Calculated properties

[r²SCAN] Y₆PSe₅ [C2/m]: K0 = 80 GPa
[r²SCAN] SrMg₂Ir₂ [I4/mmm]: K0 = 81 GPa
[r²SCAN] spinel FeIn₂S₄: K0 = 77 GPa
[r2SCAN+rVV10] C12H6O2S2 [P21/c]: K0 = 14 GPa
[r²SCAN] PtCrRhO₆ [P-31c]: K0 = 240 GPa
[r²SCAN] BaIn(BF4)F2 [P1]: K0 = 24 GPa
[r²SCAN] Ti2WSn [P4/mmm]: K0 = 157 GPa
[r²SCAN] ZrIrGe [Pnma]: K0 = 200 GPa
[r²SCAN] BaBe2Si2O7 [Pmn21]: K0 = 93 GPa
[r²SCAN] Pd4Au3Zn [I4/mmm]: K0 = 154 GPa
[r²SCAN] ZrNb2Mo2 [Cmcm]: K0 = 173 GPa
[r2SCAN+U] Zn₃Ni₂Mn₄O₁₂ [C2/c]: K0 = 183 GPa
[r²SCAN] CaMg₂Pd₂ [P4/mbm]: K0 = 70 GPa
[r²SCAN] ScPd5Pt6 [Immm]: K0 = 216 GPa
[r²SCAN] Zr₆AgIn₅ [Cmmm]: K0 = 102 GPa
[r²SCAN] ZnInGa [P4/nmm]: K0 = 56 GPa
[r2SCAN+U] Y₄Mo₄O₁₁ [Pbam]: K0 = 136 GPa
[r²SCAN] Ca₄Rh₂Ag [I4/mmm]: K0 = 51 GPa
[r²SCAN] TiCu3Zn9 [C2/m]: K0 = 111 GPa
[r²SCAN] Zr₆RhGe₂ [P-62m]: K0 = 124 GPa
[r²SCAN] Sc₂NiZn [P4/mmm]: K0 = 96 GPa
[r²SCAN] Sc₅HfN₄ [C2/m]: K0 = 152 GPa
[r²SCAN] MgPd₂In₄ [R-3m]: K0 = 64 GPa
[r²SCAN] BaNiRhCu [R3m]: K0 = 78 GPa
[r²SCAN] Na₂CuF₄ [P2₁/c]: K0 = 54 GPa [experiment: bulk modulus 46.1 GPa (neutron powder diffraction to 5 GPa)]
[r2SCAN+rVV10] RhVTe₄ [Cm]: K0 = 41 GPa
[r2SCAN+rVV10] MnSb₄SeS₆ [C2/m]: K0 = 32 GPa
[r²SCAN] Mg₂Ag₃Sn₂ [Immm]: K0 = 65 GPa
[r²SCAN] Nb₃AlC₂ [P6₃/mmc]: K0 = 213 GPa
[r²SCAN] RhPtSn2 [P-3m1]: K0 = 147 GPa
[r²SCAN] MgRu₂Sn₂ [P4/mbm]: K0 = 146 GPa
[r²SCAN] HfTa₂B₄ [Immm]: K0 = 284 GPa